Computed values

GaYO3 [P3m1]
functional: HSE06@PBE
calculated smallest direct gap: 2.925 eV

Ge5C3 [P-43m], +2% uniaxial strain along [001], other dimensions held
functional: DFT (PBE)
calculated band gap: 0.00 eV

demicheleite-(Br) (BiSBr) [Pnma, no. 62], -2% isotropic strain within the (010) plane
functional: r2SCAN+D4
volume: 26.8 Å³ per atom
expt.: unstrained BiSBr (Pnma): volume = 26.00 Å³/atom (diffraction)

ScAlO3 perovskite [Pnma, no. 62], uniaxial strain ∥ [001]: +1.5%
functional: DFT (PBEsol)
longest distance from Al to its first shell of neighbours: 1.911 Å
mean transverse strain: -0.389 %

Ti2Pt2GeSi [R3m], +1% biaxial strain in the (11-20) plane
functional: PBE0
calculated band gap: 2.26 eV

GeSi2O6 [C2, no. 5], uniaxial strain ∥ [001]: -1.2%
functional: GLLB-SC
remark: doubtful
hole mass (harmonic mean over directions): 3.524 m_e

CdZnTiSe4 [I-4, no. 82]
functional: PET-OMAD-S (machine-learned potential)
bulk modulus: 30 GPa

W4MoN5 [P-6m2, no. 187], uniaxial strain ∥ [0001]: -0.5%
functional: r2SCAN meta-GGA
volume: 10.2 Å³ per atom

Fe5Co6Pt2Ni [P4mm]
functional: DFT (PBEsol)
density of states within about 0.4 eV of the Fermi level: 0.884 states/eV per atom
spin polarisation near the Fermi level: -49.70 %
largest spin moment on one atom: 2.729 μB

TiSi2O6 [C222, no. 21]
functional: DFT (PBEsol)
density: 2.349 g/cm³
mean distance to the nearest neighbour: 1.642 Å
lattice constant a: 5.153 Å
lattice constant b: 9.427 Å
lattice constant c: 5.821 Å
mean distance from the Ti site to its 4 nearest neighbours: 1.800 Å

cubic Laves phase ScFe2
functional: DFT (PBEsol)
density: 6.444 g/cm³
mean distance to the nearest neighbour: 2.565 Å
lattice constant a: 6.861 Å
mean distance from the Sc site to its 16 nearest neighbours: 2.876 Å
expt.: a = 7.039 Å (diffraction)

rock salt NaF [Fm-3m, no. 225]
functional: HSEsol+SOC
calculated smallest direct gap: 8.375 eV
expt.: band gap = 11.5 eV

Ga5AlP6 [Cm, no. 8], +4.5% isotropic strain within the (001) plane
functional: DFT (PBEsol)
mean electron effective mass: 0.31 electron masses

W3NbSi8 [C2/m]
functional: DFT (PBEsol)
mean distance from the Nb site to its 10 nearest neighbours: 2.638 Å

BaSrZr2O6 [Amm2, no. 38]
functional: DFT (PBEsol)
remark: without LO-TO splitting
highest zone-center phonon frequency: 755 cm⁻¹

GaCl2 [Pnna, no. 52], +1.5% isotropic strain within the (001) plane
functional: DFT (PBEsol)
longest distance from Cl to its first shell of neighbours: 2.194 Å
strain normal to the (001) plane: -0.827 %